hexagonal KAs4O6I (space group P6/mmm, no. 191)
functional: PET-OMat-S (machine-learned potential)
volume: 19.9 Å3/atom
measured: volume = 18.45 Å³/atom (diffraction)

Ba2ScNbO6 (space group P4/mmm)
functional: PBE
volume: 14.3 Å3/atom

cubic SrTiO3 (space group Pm-3m, no. 221)
functional: PBE+U
volume: 12.4 Å3/atom
measured: volume = 11.85 Å³/atom (diffraction)

3C-SiC (space group F-43m), -0.5% uniaxial strain along [001]
functional: MEAM (force field)
volume: 10.3 Å3/atom
measured: unstrained SiC (F-43m): volume = 10.35 Å³/atom (diffraction)

tetragonal Cu3SnO (copper tin oxide) (space group P-4m2, no. 115)
functional: PBE
volume: 15.1 Å3/atom

CsCl-type CoSi (space group Pm-3m, no. 221)
functional: PBE
volume: 10.8 Å3/atom

AgPt (space group P-6m2)
functional: PET-OMat-S (machine-learned potential)
volume: 16.4 Å3/atom

NaZnP (space group P4/nmm)
functional: PBE
volume: 19.0 Å3/atom

orthorhombic TiSnO4 (titanium tin oxide) (space group Pnc2, no. 30)
functional: r²SCAN
volume: 11.2 Å3/atom

InGa3P3As (space group P3m1)
functional: r²SCAN
volume: 22.4 Å3/atom

CsYTi2O6 (space group P4/mmm), at 10 GPa
functional: MACE-MPA-0 (machine-learned potential)
volume: 11.8 Å3/atom

MgZnSnO4 (space group Imma)
functional: rigid-ion Morse (force field)
volume: 11.5 Å3/atom

hexagonal NiAs (nickel arsenide) (space group P63/mmc, no. 194), wurtzite starting geometry
functional: PBE
volume: 17.3 Å3/atom
measured: volume = 14.07 Å³/atom (diffraction)

tetragonal BaTiO3 (space group P4mm)
functional: PBE
volume: 13.3 Å3/atom
measured: volume = 12.86 Å³/atom (diffraction)

orthorhombic ZnB2CSi (space group Pmn21, no. 31), uniaxial strain ∥ [100]: +1.2%
functional: PBEsol
volume: 12.5 Å3/atom

InGa2AlO6 (space group Cm), -0.8% biaxial strain in the (001) plane
functional: PBE
volume: 11.4 Å3/atom

monoclinic IrPt3Si4 (iridium platinum silicide) (space group Pm, no. 6)
functional: PET-OMat-S (machine-learned potential)
volume: 15.1 Å3/atom

10H-ZnS (space group P63mc, no. 186), (0001) in-plane biaxial strain of -1.6%
functional: PBE
volume: 19.7 Å3/atom
measured: unstrained ZnS (10-layer polytype, P63mc): volume = 19.76 Å³/atom (diffraction)

tetragonal Ti-Ta-Nb-Co compound TiTaNbCo9 (space group P4mm, no. 99), (001) in-plane biaxial strain of -2%
functional: PET-OMat-S (machine-learned potential)
volume: 11.6 Å3/atom

Sr2Cu3O4Br2 (space group I4/mmm), -0.5% uniaxial strain along [001]
functional: PBEsol
volume: 18.0 Å3/atom
measured: unstrained Sr2Cu3O4Br2 (I4/mmm): volume = 18.22 Å³/atom (diffraction)

orthorhombic TiSnSi2O8 (space group Immm, no. 71)
functional: PBE
volume: 9.8 Å3/atom

hexagonal Ta4Ru2C3N3 (space group P-62m, no. 189), (10-10) in-plane biaxial strain of -1.5%
functional: PBEsol
volume: 10.3 Å3/atom

rhombohedral BaSi2 (barium silicide) (space group R-3m, no. 166)
functional: MACE-MPA-0 (machine-learned potential)
volume: 26.4 Å3/atom
measured: BaSi2 (P-3m1): volume = 25.20 Å³/atom (diffraction)

ZrS2 (space group I41/amd)
functional: LDA
volume: 22.2 Å3/atom